VSTe (P3m1), on the lattice of HfSTe / r²SCAN+rVV10 / density of states within about 0.4 eV of the Fermi level: 0.760 states/eV per atom / spin polarisation near the Fermi level: 69.99 % / largest spin moment on one atom: 1.615 μB
Ga$_{3}$B$_{3}$N$_{5}$As (P3m1, no. 156), at p = 1 GPa / rev-vdW-DF2 / density of states within about 0.4 eV of the Fermi level: 0.129 states/eV per atom
Ni$_{4}$P$_{3}$S$_{5}$ (R3, no. 146) / LDA / density of states within about 0.4 eV of the Fermi level: 0.550 states/eV per atom
TiTa$_{4}$NbC$_{6}$ (Cm, no. 8) / GGA-PBE / density of states within about 0.4 eV of the Fermi level: 0.322 states/eV per atom
HfW2MoO8 (P2/m) / GGA-PBEsol / density of states within about 0.4 eV of the Fermi level: 0.387 states/eV per atom / shear modulus (Hill average): 108.6 GPa / Young's modulus (Hill average): 285.6 GPa
C14 Laves phase TiFe$_{2}$, (0001)-plane biaxial strain: -4.5% / LAK (remark: doubtful) / density of states within about 0.4 eV of the Fermi level: 0.599 states/eV per atom / spin polarisation near the Fermi level: -4.46 % / largest spin moment on one atom: 2.339 μB; vs experimental value: TiFe2 (P63/mmc): ordered moment = 1.4 μB (for Fe, the largest, on the 6h site, at 4 K)
NbW$_{2}$MoS$_{8}$ (P3m1, no. 156), (0001)-plane biaxial strain: -0.8% / r²SCAN+rVV10 (remark: doubtful) / density of states within about 0.4 eV of the Fermi level: 0.181 states/eV per atom
Ta$_{2}$WMoS$_{8}$ (Cm, no. 8) / r²SCAN+D3(BJ) / density of states within about 0.4 eV of the Fermi level: 0.370 states/eV per atom
Ti$_{3}$C$_{2}$Si (P6$_{3}$/mmc, no. 194) / GGA-PBEsol / density of states within about 0.4 eV of the Fermi level: 0.310 states/eV per atom
HfNbP$_{2}$ (P$\bar{3}$m1, no. 164), P$\bar{3}$m1-ordered, unlike-pair fraction 25% / GGA-PBEsol / density of states within about 0.4 eV of the Fermi level: 0.463 states/eV per atom / energy relative to the P-6m2 order: 11.63 meV/atom
CuRh2Se4 (Fd-3m), +1% biaxial strain in the (110) plane / GGA-PBEsol (remark: doubtful: the average over energy may be far from the value at the Fermi level itself, and can even change the other way) / density of states within about 0.4 eV of the Fermi level: 0.439 states/eV per atom
SbGaSe$_{2}$Te (P3m1, no. 156) / LDA / density of states within about 0.4 eV of the Fermi level: 0.293 states/eV per atom
Sb$_{2}$In$_{2}$Se$_{3}$Te$_{3}$ (Pm, no. 6) / LDA (remark: doubtful: it relaxed to a cell whose proportions differ from the given one's by over 8%) / density of states within about 0.4 eV of the Fermi level: 0.223 states/eV per atom
spinel mercury thiochromite, under uniaxial strain of -3% in the [110] direction / WC / density of states within about 0.4 eV of the Fermi level: 0.229 states/eV per atom / spin polarisation near the Fermi level: 86.02 % / largest spin moment on one atom: 2.688 μB; vs experimental value: HgCr2S4 (Fd-3m): ordered moment = 2.7 μB (for Cr, give or take 0.1, at 1.5 K, by neutron diffraction, on a powder)
ZrTa2C3 (Immm) / GGA-PBEsol / density of states within about 0.4 eV of the Fermi level: 0.289 states/eV per atom
TiNbAlC (P$\bar{3}$m1, no. 164), under uniaxial strain of -4.5% in the [0001] direction / r²SCAN / density of states within about 0.4 eV of the Fermi level: 0.349 states/eV per atom / energy relative to the unstrained cell: 23.63 meV/atom / uniaxial stress, positive in tension: -11.58 GPa
Nb$_{2}$WMoS$_{8}$ (Pmm2, no. 25), +2% biaxial strain parallel to (010), zero out-of-plane strain / r²SCAN+D3(BJ) / density of states within about 0.4 eV of the Fermi level: 0.386 states/eV per atom / energy relative to the unstrained cell: 12.69 meV/atom / mean in-plane stress, positive in tension: 5.145 GPa
TiMoN2 (P3m1), +1.2% biaxial strain in the (0001) plane / GGA-PBE / density of states within about 0.4 eV of the Fermi level: 0.465 states/eV per atom / energy relative to the unstrained cell: 4.492 meV/atom / mean in-plane stress, positive in tension: 6.114 GPa
Fe$_{2}$InO$_{4}$ (R$\bar{3}$m, no. 166), spin-polarized, FM / GGA-PBE / density of states within about 0.4 eV of the Fermi level: 0.432 states/eV per atom / spin polarisation near the Fermi level: -81.45 % / largest spin moment on one atom: 3.878 μB
Ba$_{2}$LaAg$_{3}$O$_{6}$ (P4/mmm, no. 123) / PW91 (remark: doubtful) / density of states within about 0.4 eV of the Fermi level: 0.144 states/eV per atom
PbZnTe2 (P3m1) / LDA / density of states within about 0.4 eV of the Fermi level: 0.183 states/eV per atom
As2Sr2CaCu2O8 (I4/mmm) / r²SCAN / density of states within about 0.4 eV of the Fermi level: 0.176 states/eV per atom
PdPt$_{2}$Co$_{3}$O$_{6}$ (C2/m, no. 12) / GGA-PBEsol / density of states within about 0.4 eV of the Fermi level: 0.270 states/eV per atom
HfNb$_{5}$N$_{6}$ (C2/m, no. 12), [100] axis strained by -3.6%, remaining dimensions unchanged / LDA / density of states within about 0.4 eV of the Fermi level: 0.335 states/eV per atom / energy relative to the unstrained cell: 25.33 meV/atom / uniaxial stress, positive in tension: -21.53 GPa